Within r²SCAN+SOC, ScPt6In (space group P4/mmm) is found to have a formation energy from the elements of -0.76 eV atom⁻¹.

Ga$_3$Al$_3$P$_5$As (space group P3m1) was studied in DFT-PBEsol, where its K$_0$ equals 83 GPa.

ScAuS$_2$ (space group R3m) was studied in DFT (r2SCAN), where its formation energy from the elements equals -1.28 eV atom⁻¹.

magnesium hexafluorotitanate (space group C2/m) was studied in hybrid DFT (HSE06), where its calculated smallest valence-to-conduction band gap at the same k-point equals 6.894 eV.

Within DFT (r2SCAN), 27R-silicon carbide (-1.6% (0001) biaxial strain) is found to have a volume of 10.0 Å³ per atom. When unstrained SiC (27-layer polytype, R3m) is measured, the volume is 10.34 Å³/atom (diffraction).

Within hybrid DFT (HSE06), Hf$_2$SiGeO$_8$ (space group I-4m2) is found to have an enthalpy of mixing ΔH$_{mix}$ from the I41/amd end members HfSiO$_4$ and HfGeO$_4$ of 5.982 meV per atom.

NaRhS2 (space group P-3m1) was studied in DFT (r2SCAN), where its volume equals 17.7 Å³ per atom.

Within DFT (r2SCAN), Al$_3$BN$_2$P$_2$ (space group P-4m2) is found to have a calculated E$_g$ of 0.70 eV.